* PbLiAs (P4/nmm, #129): DFT (PBEsol) (remark: without LO-TO splitting) highest optical phonon frequency at Γ 322 cm-1
* tetragonal VLaO₄ (I4₁/amd, #141): DFT (r2SCAN) (remark: without LO-TO splitting) highest optical phonon frequency at Γ 884 cm-1 [experimental value: VLaO4 (P21/c): highest zone-centre phonon 882 cm⁻¹ (single crystal, polarized Raman)]
* GaIn2BP4 (Pm): DFT (PBEsol) (remark: without LO-TO splitting) highest optical phonon frequency at Γ 658 cm-1
* In₃ScSe₆ (R3m, #160): PET-OMat-S+D3(BJ) (machine-learned potential) (remark: without LO-TO splitting) highest optical phonon frequency at Γ 266 cm-1